Computed values

Li4Pd in I4/m, compare: elements
functional: PBEsol
band gap in PBEsol: 0.00 eV

Li5FeN2 in Immm
functional: r2SCAN
volume: 11.0 Å³ per atom

sodium lithium carbonate in P-6
functional: HSE06
volume: 10.9 Å³ per atom
expt.: NaLiCO3 (P1): volume = 10.78 Å³/atom (295 K, diffraction)

KAgSe in P4/nmm
functional: HSE06
theoretical least direct gap: 1.42 eV